First-principles data

Compound; Symmetry; System; Functional; Calculated minimum direct band gap [eV]; measured
SnZrSSe3; Cm, #8; 2D slab, 1 ML; PBE+D3(BJ); 0.997; -
Na5Cl3Br2; C2/m; (001) surface, 12.8 Å film; DFT-PBEsol; 4.474; -
SnGeO4(100) slab; P-421m, #113; 9.3 Å thick layer; PBE0@PBE; 3.732; -
4H-SnS2; -; 2D slab, 2-layer stack; HSEsol; 2.440; bulk SnS2 (CdI2 type, P-3m1): smallest direct gap = 2.88 eV (single crystal, forbidden direct transitions, optical absorption)
Cd2SSe(11-20) slab; P3m1, #156; 6.4 Å thick layer; HSE06@PBE; 2.627; -
zinc-blende SiGe; F-43m; (110) surface, 11.8 Å film, hydrogen-capped; DFT-PBEsol; 0.878; -
TeSe5; C2; (100) surface, 10.5 Å film; PBE0@PBE; 2.180; -
InSbSTe2; R3m, #160; 2D slab, 1 ML; HSEsol; 1.119; -
Zn2BeS2Te(010) slab; Imm2, #44; 3.9 Å thick layer; DFT-PBE; 1.862; -
Sb2Se3; Pnma, #62; 2D slab, 1 ML; HSE06@PBE; 1.385; bulk Sb2Se3 (orthorhombic, Pnma): smallest direct gap = 1.17 eV (298 K)
wurtzite CuI; P63mc; (10-10) surface, 3.6 Å film; DFT-PBEsol; 1.809; bulk CuI (F-43m): band gap = 3.0 eV (approximate)
BGaAlP3; Imm2, #44; -; DFT (r2SCAN); 1.028; -
orthorhombic MgGeN2(010) slab; -; 10.0 Å thick layer; DFT-PBE; 2.181; MgGeN2 (Pna21): band gap = 4.28 eV (film, optical transmittance)
MoSeTe; P63mc, #186; 2D slab, 2-layer stack; rev-vdW-DF2; 0.781; -
wurtzite InN; P63mc; -; hybrid DFT (HSE06); 0.755; band gap = 0.7 eV (300 K, direct)
cerussite (PbCO3); -; -; SCAN; 3.721; band gap = 4.4 eV
GaScMgO4; R3m, #160; -; hybrid DFT (HSE06); 4.993; -
InCl; Cmcm, #63; -; GLLB-SC; 2.293; -
In2PSb(11-20) slab; R3m, #160; 6.6 Å thick layer; DFT-PBEsol; 0.527; -
paralaurionite (HPbOCl); -; -; rev-vdW-DF2; 2.846; -
Pb2SSe; R-3m, #166; -; DFT (r2SCAN); 0.733; PbS0.5Se0.5 (alloy, Fm-3m): band gap = 0.33 eV (300 K)
zinc-blende InSb(110) slab; -; 7.0 Å thick layer; TPSS; 0.918; bulk InSb (ZnS type, F-43m): band gap = 0.17 eV (298 K)
Mg3STe2; P3m1, #156; -; HSE06@PBE; 2.460; -
Bi2Te2S; R3m, #160; 2D slab, 1 ML; PBE+D3; 1.338; bulk Bi2Te2S (R-3m): band gap = 0.22 eV (polycrystal, from the Seebeck coefficient against temperature)